DFT results

1. CSi7 (R3m): PBEsol unit-cell parameter a 3.659 Å, lattice parameter c 36.41 Å
2. orthorhombic Y2PBrCl2 (Pmmm, no. 47): r2SCAN (remark: doubtful) DOS within ~0.4 eV of EF 0.189 states/eV per atom
3. bcc tantalum metal, neutral lattice vacancy, 32-atom supercell, referenced to the pure elements: SevenNet-0 (machine-learned potential) E_form 2.65 eV; vs experiment: Ta (bcc, Im-3m): vacancy formation energy = 3.1 eV (quenched resistivity)
4. orthorhombic TiNiAl4 (Amm2, no. 38), neutral aluminum-on-nickel antisite defect, 36-atom supercell, referenced to the pure elements: SevenNet-0 (machine-learned potential) E_form 0.63 eV
5. Sb4SeS5, sheet: PBE+D3 (remark: doubtful) valence band maximum below the vacuum level 6.35 eV
6. NiAs-type PtSn: PBEsol cell volume per atom 20.0 A^3/atom; vs experiment: volume = 19.91 Å³/atom (diffraction)
7. orthorhombic BAl2As2Sb (Imm2, no. 44), (100) surface plane, 5.8 Å thick film: PBEsol valence band maximum below the vacuum level 5.14 eV
8. vacancy-ordered double perovskite cesium hexachloroplumbate(IV), (110) surface plane, 3.8 Å thick film: PBE calculated lowest direct bandgap 1.708 eV